Calculated properties

| crystal | symmetry | system | observed | functional | result |
|---|---|---|---|---|---|
| Nb2CrSi6 | C222 | - | - | GGA-PBEsol | E_form -0.54 eV per atom |
| rock-salt TaC | Fm-3m | -1.6% biaxial strain in the (001) plane | - | r²SCAN | softest optical mode frequency at q = 0 (negative if unstable) 513.2 cm-1 |
| Li5HF4 | R-3m | +4.5% biaxial strain in the (0001) plane | - | PET-MAD-S 1.6+D3(BJ) (machine-learned potential) | volume 8.4 Å³ per atom |
| trigonal InGa₂Sb₃As₆ | P3m1, trigonal | - | - | rev-vdW-DF2 | E_form 0.03 eV per atom |
| tetragonal NaLaSi₂O₆ | P4/mmm, tetragonal | - | - | SevenNet-l3i5 (machine-learned potential) | second-order elastic constant C44 148.9 GPa; polycrystalline Poisson's ratio ν (Hill average) 0.273; isotropic aggregate VP 7.450 km s⁻¹; transverse wave speed cT in a polycrystalline solid 4.165 km s⁻¹; Debye temperature from elastic wave velocities 644.5 K |
| monoclinic Cd₄HgTe₂Se₃ | Cm, monoclinic | - | - | SevenNet-l3i5 (machine-learned potential) | volume 32.7 Å³ per atom |
| orthorhombic K₃NaAg₂SbBi | Imm2, orthorhombic | - | - | r²SCAN | hole effective mass (harmonic mean over directions) 1.148 m_e; energy measured from that of the Pm ordering with an unlike-pair fraction of 48% 0.147 meV/atom |
| trigonal ZrTa₂Se₄Te₂ | P3m1, trigonal | - | - | r²SCAN+rVV10 | density 7.589 g/cc; mean nearest-neighbour distance 2.674 Å; a-axis length 3.641 Å; c-axis length 19.52 Å; Ta-site bond length averaged over the 6 nearest neighbours 2.665 Å |
| rhombohedral Hf₂Mn₃Fe intermetallic | R3̄m, rhombohedral | - | - | GGA-PBEsol | volume 13.5 Å³ per atom |
| monoclinic lanthanum yttrium silicide (LaY₃Si₄) | Cm, monoclinic | Cm order with 44% unlike pairs | - | MS0 | DOS within ~0.4 eV of EF 0.573 states/eV per atom |
| rhombohedral molybdenum disulfide | R3̄m, rhombohedral | - | MoS2 (P63/mmc): formation enthalpy = -0.952 eV per atom | r²SCAN+D3(BJ) | E_form -0.77 eV per atom |
| FeCo3Ge | Cmcm | - | - | DFT-LDA | total magnetic moment per atom 1.29 μB per atom |
| cubic FeMo intermetallic | Pm3̄m, cubic | - | - | r²SCAN | volume 13.7 Å³ per atom |
| trigonal Mn₂Pt₅Co intermetallic | P3m1, trigonal | - | - | r²SCAN | volume 14.8 Å³ per atom |
| Cu5Hg | Cmmm | - | - | r²SCAN | softest optical mode frequency at q = 0 (negative if unstable) 81.60 cm-1 |
| Au4CuGa | Cmmm | - | - | MS-PBEl | DOS within ~0.2 eV of EF 0.322 states/eV per atom |